Calculated properties

r2SCAN+D4 gives Mg substituting for Sb in SbSeI in Pnma (12.5% Mg) a calculated widest gap near the Fermi level of 1.675 eV and a calculated gap between filled and empty levels of 0.000 eV. In experiments on undoped SbSeI (Pnma), the band gap is 1.71 eV.